G₀W₀@r2SCAN predicts that BiHg3Se4Br (P63mc) (start: r²SCAN) has a least direct gap by G0W0 from r2SCAN of 2.18 eV and an excess of the least direct gap over the band gap by G0W0 from r2SCAN of 0.16 eV.
G₀W₀@r2SCAN gives TaTl<sub>3</sub>S<sub>4</sub> (I-43m) (start: r²SCAN) a least direct gap by G0W0 from r2SCAN of 3.64 eV and an excess of the least direct gap over the band gap by G0W0 from r2SCAN of 0.02 eV. Experimentally, it has a band gap of 2.6 eV.
G₀W₀@r2SCAN predicts that cubic spinel In<sub>2</sub>ZnS<sub>4</sub> (start: r²SCAN) has a least direct gap by G0W0 from r2SCAN of 2.80 eV and an excess of the least direct gap over the band gap by G0W0 from r2SCAN of 0.14 eV. In experiments on In2ZnS4 (hexagonal, P63mc), the band gap is 2.4 eV (powder, UV-vis diffuse reflectance).
G₀W₀@r2SCAN gives cubic perovskite BaLiF<sub>3</sub> (start: r²SCAN) a least direct gap by G0W0 from r2SCAN of 10.88 eV and an excess of the least direct gap over the band gap by G0W0 from r2SCAN of 0.00 eV. In experiments on it, the optical gap is 10.08 eV (single crystal, VUV absorption edge).
G₀W₀@r2SCAN gives OsSi<sub>3</sub>P<sub>3</sub>H (Cmc2<sub>1</sub>) (start: r²SCAN) a least direct gap by G0W0 from r2SCAN of 2.51 eV and an excess of the least direct gap over the band gap by G0W0 from r2SCAN of 0.26 eV.
G₀W₀@r2SCAN gives Ca2Al2O5 (Pmc21) (start: r²SCAN) a least direct gap by G0W0 from r2SCAN of 6.10 eV and an excess of the least direct gap over the band gap by G0W0 from r2SCAN of 0.00 eV.
G₀W₀@r2SCAN predicts that CdSeO<sub>3</sub> (P2<sub>1</sub>/c) has a least direct gap by G0W0 from r2SCAN of 6.01 eV and an excess of the least direct gap over the band gap by G0W0 from r2SCAN of 0.00 eV.
G₀W₀@r2SCAN predicts that SrBeGeO4 (Cc) has a least direct gap by G0W0 from r2SCAN of 7.26 eV and an excess of the least direct gap over the band gap by G0W0 from r2SCAN of 0.13 eV.
G₀W₀@r2SCAN predicts that TiZnLi<sub>2</sub>O<sub>4</sub> (Pmn2<sub>1</sub>) (start: r²SCAN) has a least direct gap by G0W0 from r2SCAN of 6.89 eV and an excess of the least direct gap over the band gap by G0W0 from r2SCAN of 0.11 eV.
G₀W₀@r2SCAN predicts that YAgCs<sub>2</sub>Cl<sub>6</sub> (Fm-3m) has a least direct gap by G0W0 from r2SCAN of 6.80 eV and an excess of the least direct gap over the band gap by G0W0 from r2SCAN of 0.47 eV.
G₀W₀@r2SCAN gives MoOCl<sub>4</sub> (I4) a least direct gap by G0W0 from r2SCAN of 2.85 eV and an excess of the least direct gap over the band gap by G0W0 from r2SCAN of 0.11 eV.
G₀W₀@r2SCAN predicts that alpha-OsP4 (P21/c) (start: r²SCAN) has a least direct gap by G0W0 from r2SCAN of 1.45 eV and an excess of the least direct gap over the band gap by G0W0 from r2SCAN of 0.33 eV. In experiments on OsP4 (h, triclinic, P-1), the band gap is 0.6 eV (powder, 450 to 500 K, thermal gap, twice the resistivity activation energy, resistivity vs temperature).
G₀W₀@r2SCAN gives Mg3ZnS4 (P-43m) (start: r²SCAN) a least direct gap by G0W0 from r2SCAN of 4.95 eV and an excess of the least direct gap over the band gap by G0W0 from r2SCAN of 0.00 eV.
G₀W₀@r2SCAN predicts that Li<sub>2</sub>CdC<sub>2</sub>O<sub>6</sub> (R-3) has a least direct gap by G0W0 from r2SCAN of 7.46 eV and an excess of the least direct gap over the band gap by G0W0 from r2SCAN of 0.88 eV.
G₀W₀@r2SCAN gives NbHfLuO<sub>6</sub> (Cm) a least direct gap by G0W0 from r2SCAN of 4.70 eV and an excess of the least direct gap over the band gap by G0W0 from r2SCAN of 0.19 eV.
G₀W₀@r2SCAN predicts that InThNSe2 (P21/m) has a least direct gap by G0W0 from r2SCAN of 1.41 eV and an excess of the least direct gap over the band gap by G0W0 from r2SCAN of 0.00 eV.
G₀W₀@r2SCAN predicts that ordered Sn<sub>0.5</sub>Ge<sub>0.5</sub>S (P2<sub>1</sub>/c) has a least direct gap by G0W0 from r2SCAN of 1.91 eV and an excess of the least direct gap over the band gap by G0W0 from r2SCAN of 0.12 eV.
G₀W₀@r2SCAN gives Cs2AuBi (Cmcm) (start: r²SCAN) a least direct gap by G0W0 from r2SCAN of 1.82 eV and an excess of the least direct gap over the band gap by G0W0 from r2SCAN of 0.00 eV.
G₀W₀@r2SCAN gives Cd<sub>2</sub>Ba<sub>3</sub>O<sub>3</sub>S<sub>2</sub> (R3m) (start: r²SCAN) a least direct gap by G0W0 from r2SCAN of 3.59 eV and an excess of the least direct gap over the band gap by G0W0 from r2SCAN of 0.20 eV.
G₀W₀@r2SCAN predicts that BeCO<sub>3</sub> (P3<sub>1</sub>21) (start: r²SCAN) has a least direct gap by G0W0 from r2SCAN of 10.13 eV and an excess of the least direct gap over the band gap by G0W0 from r2SCAN of 0.12 eV.
G₀W₀@r2SCAN gives CsMgCl3 (P63/mmc) (start: r²SCAN) a least direct gap by G0W0 from r2SCAN of 8.58 eV and an excess of the least direct gap over the band gap by G0W0 from r2SCAN of 0.00 eV. Experiment gives CsMgCl3 (P63/mmc) a band gap of 8.5 eV.
G₀W₀@r2SCAN predicts that MgSiF<sub>6</sub> (P-31c) has a least direct gap by G0W0 from r2SCAN of 13.64 eV and an excess of the least direct gap over the band gap by G0W0 from r2SCAN of 0.03 eV.
G₀W₀@r2SCAN predicts that LiPO<sub>2</sub>F<sub>2</sub> (P4<sub>2</sub>mc) (start: r²SCAN) has a least direct gap by G0W0 from r2SCAN of 10.93 eV and an excess of the least direct gap over the band gap by G0W0 from r2SCAN of 0.00 eV.
G₀W₀@r2SCAN predicts that PbBa<sub>2</sub> (Pnma) (start: r²SCAN) has a least direct gap by G0W0 from r2SCAN of 0.43 eV and an excess of the least direct gap over the band gap by G0W0 from r2SCAN of 0.00 eV.